{"compound": "CuSCN", "space_group": "P63mc", "observed": "band gap = 3.6 eV", "method": "DFT-HSE06", "calculated band gap [eV]": 3.5}
{"compound": "cubic NbIn₄", "space_group": "Im3̄m", "method": "DFT-r2SCAN", "density [g/cm³]": 6.60, "energy above competing phases [meV/atom]": 85, "cohesive energy [eV/atom]": 3.22, "states at Fermi level [per eV per atom]": 0.36}
{"compound": "monoclinic Li₃Hf₂Zr₂Ni₄In₃Pb", "space_group": "Cm", "method": "DFT-HSE06", "calculated band gap [eV]": 0.6}
{"compound": "monoclinic Tc₂GaAlSi₂", "space_group": "C2", "method": "HSEsol", "formation energy [eV/atom]": -0.7}
{"compound": "trigonal MoO₂", "space_group": "P31m", "method": "DFT-HSE06", "static dielectric constant": 13}
{"compound": "rhombohedral P₄Se₃", "space_group": "R3m", "method": "DFT-r2SCAN", "density [g/cm³]": 2.91, "energy above competing phases [meV/atom]": 19, "cohesive energy [eV/atom]": 3.09}
{"compound": "O3-NaVS2", "space_group": "R-3m", "method": "r2SCAN+rVV10", "bulk modulus [GPa]": 66}
{"compound": "MgIn3Sb3Te", "space_group": "R3m", "method": "r2SCAN+rVV10", "density [g/cm³]": 5.17, "energy above competing phases [meV/atom]": 85, "cohesive energy [eV/atom]": 2.90}
{"compound": "Mg2AsI3Br4", "space_group": "P-3", "method": "DFT-HSE06", "volume [Å³/atom]": 39}
{"compound": "orthorhombic RbSbSiO₅", "space_group": "Pna2₁", "method": "G0W0@r2SCAN (with r2SCAN's spin-orbit coupling added)", "calculated least direct gap by G0W0 with spin-orbit coupling [eV]": 6.18, "calculated excess of the least direct gap over the band gap by G0W0 with spin-orbit coupling [eV]": 0.02}
{"compound": "tetragonal ordered Mg₀.₅Zn₀.₅Ru", "space_group": "I4/mmm", "method": "DFT-r2SCAN", "magnetic moment [μB/atom]": 0.7}
{"compound": "tetragonal RbZnIn₂P₃", "space_group": "P4₂/mmc", "method": "DFT-HSE06", "calculated least direct gap [eV]": 1.17}
{"compound": "ScHS", "space_group": "I41md", "method": "DFT-HSE06", "calculated band gap [eV]": 2.8}
{"compound": "monoclinic Sr₄Ta₃VO₁₂", "space_group": "C2/m", "method": "DFT-r2SCAN", "magnetic moment [μB/atom]": 0.1}
{"compound": "trigonal GeSbTe", "space_group": "P3m1", "method": "HSEsol", "volume [Å³/atom]": 28}
{"compound": "MnF2", "space_group": "Pnma", "observed": "MnF2 (rutile, P42/mnm): bulk modulus = 88.3 GPa (single crystal, 293 K, from measured elastic constants, ultrasonic light diffraction)", "method": "r2SCAN+U", "bulk modulus [GPa]": 109}